Calculated properties

Within r²SCAN, N6 Nb3 Zr2 [P6_3/mcm] is found to have a volume of 11.8 Å³/atom.

Experiment gives EuF2 (Fm-3m) a volume of 16.23 Å³/atom (diffraction). Within HSE, EuF2 [Fm-3m] is found to have a volume of 16.8 Å³/atom.

Within r²SCAN, B6 O12 Po1 [R-3] is found to have a volume of 12.7 Å³/atom.

Within r²SCAN+rVV10, C26 K1 S14 Ti7 [P3] is found to have a volume of 16.1 Å³/atom.

Within r²SCAN+rVV10, Ag1 Cs1 K1 Nb1 S4 [C2/c] (no spin) is found to have a volume of 29.2 Å³/atom.

Within r²SCAN+U, Al2 Ni5 O8 [C2/m] is found to have a volume of 9.3 Å³/atom.

Al15 B1 Co16 [P-1] was studied in r²SCAN, where its volume equals 11.1 Å³/atom.

When InVO4 (Cmcm) is measured, the volume is 13.53 Å³/atom (diffraction). Within r²SCANh, InVO4 [Cmcm] is found to have a volume of 13.4 Å³/atom.

In the lab, CuWO4 (P-1) shows a volume of 11.10 Å³/atom (diffraction). triclinic CuWO4 was studied in HSE, where its volume equals 11.4 Å³/atom.

When Cd2Nb2O7 (Fd-3m) is measured, the volume is 12.67 Å³/atom (diffraction). Within GGA-PBEsol, Cd2Nb2O7 [Ima2] is found to have a volume of 12.7 Å³/atom.

Au5Al6O12 [Amm2] was studied in r²SCAN, where its volume equals 11.1 Å³/atom.

As1 Se3 Tb3 [I4_132] was studied in r²SCAN+rVV10, where its volume equals 27.6 Å³/atom.

Cd4 Hg1 Se4 Te2 Zn1 [C2] was studied in r²SCAN+rVV10, where its volume equals 29.3 Å³/atom.

Al16AsP15 [P2/m] was studied in r²SCAN, where its volume equals 20.8 Å³/atom.

Experimentally, B5 Bi3 O12 (Pnma) has a volume of 11.72 Å³/atom (diffraction). Within HSE06+D3, B5 Bi3 O12 [Pnma] (no spin) is found to have a volume of 11.5 Å³/atom.

Within r²SCAN, Mg2AgIn [P4/mmm] is found to have a volume of 20.3 Å³/atom.

ThSnO4 [P2/c] was studied in HSE06+D3, where its volume equals 13.3 Å³/atom.

Within r²SCAN, Ba6 O9 S1 Si2 [Fm-3m] is found to have a volume of 20.3 Å³/atom.

Within r²SCAN, Ag1 Au11 In4 Pd20 Ti4 [P4/mmm] is found to have a volume of 16.1 Å³/atom.

Hf4 Sc1 Si4 Ta1 [P4/mnc] was studied in r²SCAN, where its volume equals 17.6 Å³/atom.

Experiment gives BaCeO3 (Pnma) a volume of 17.02 Å³/atom (298 K, diffraction). Within r²SCAN, orthorhombic perovskite BaCeO3 [Pnma] is found to have a volume of 17.1 Å³/atom.

When B1 Na3 O3 (P21/c) is measured, the volume is 12.18 Å³/atom (diffraction). Within r²SCAN, B1 Na3 O3 [P2_1/c] is found to have a volume of 11.9 Å³/atom.

Zn2Sn2SbP3 [C2] was studied in r²SCAN+rVV10, where its volume equals 24.3 Å³/atom.

C5 Cs1 [C2/m] was studied in r²SCAN+rVV10, where its volume equals 13.2 Å³/atom.

Al1 Br6 Li1 Ni1 [C2] was studied in r²SCAN, where its volume equals 25.7 Å³/atom.

Within HSE, La4 O23 Te1 W6 [P1] is found to have a volume of 15.8 Å³/atom.

Bi1 O3 Sb1 [P4/nmm] was studied in r²SCAN+D4, where its volume equals 15.8 Å³/atom.

Ba4 O12 Ti3 Zr1 [I4mm] was studied in r²SCAN, where its volume equals 13.4 Å³/atom.

When Ba1 Te4 Y2 (Pnma) is measured, the volume is 34.95 Å³/atom (diffraction). Ba1 Te4 Y2 [Pnma] was studied in r²SCAN+rVV10, where its volume equals 35.3 Å³/atom.

Within r²SCAN, Ni3 Re1 Te8 [P-3m1] is found to have a volume of 24.5 Å³/atom.

Within r²SCAN, Au8 N3 Ti4 [P-3m1] is found to have a volume of 14.3 Å³/atom.

Within r²SCAN, Mg2 Pd1 Rh1 [Fm-3m] is found to have a volume of 15.1 Å³/atom.